Computed values

hexagonal Pd7Ti (P-6m2, #187)
functional: AM05
calculated VBM–CBM gap: 0.00 eV

rhombohedral SiSb2Te4 (R-3m, #166), R-3m-ordered, unlike-pair fraction 20%
functional: r²SCAN+rVV10
formation energy from the elements: 0.01 eV per atom

trigonal PbBPO5 (P3121, #152)
functional: MS-B86bl
average volume per atom: 12.3 Å³ per atom
observed: volume = 11.55 Å³/atom (diffraction)

inverse perovskite Sr3GeO (Pnma, #62), ε_[010] = -2.4%, uniaxial
functional: HSE06 hybrid DFT
remark: doubtful: the k-mesh, or the interpolation on it, may be too coarse
calculated direct gap E_g,dir: 0.822 eV

tetragonal NbMoHf (I4mm, #107)
functional: DFT (PBEsol)
average volume per atom: 17.8 Å³ per atom

tetragonal CuAgCs2Br6 (I4/mmm, #139)
functional: PET-MAD-S 1.6+D3(BJ) (machine-learned potential)
bulk elastic modulus: 21 GPa

tetragonal GaV4Si (P4/mmm, #123)
functional: DFT-LDA
average volume per atom: 12.7 Å³ per atom

monoclinic In2CaSiO6 (Cc, #9)
functional: DFT (PBEsol)
average volume per atom: 13.0 Å³ per atom

trigonal InNi2PdSb (P3m1, #156), +2% (0001) biaxial strain
functional: r2SCAN meta-GGA
lattice parameter a: 4.284 angstrom
unit cell dimension c: 5.287 angstrom
crystallographic density D_x: 9.098 g/cm^3
mean NN distance: 2.556 angstrom
shortest In–X distance (X in the first shell): 2.612 angstrom
longest center-to-vertex distance in the In coordination polyhedron: 2.839 angstrom

cubic SnIrCoMg (F-43m, #216)
functional: M06-SX
magnetic moment: 0.38 μB/atom

rhombohedral ordered In0.6Ga0.4As0.2Sb0.8 (R3m, #160)
functional: WC
average volume per atom: 31.4 Å³ per atom

Mg4RuCu3 (P4/mmm)
functional: PBEsol+DMFT
largest persistent d-electron local moment in the paramagnet: 0.115 Bohr magnetons
largest instantaneous d-shell magnetic moment: 1.266 Bohr magnetons
quasiparticle mass enhancement factor m*/m_b: 1.089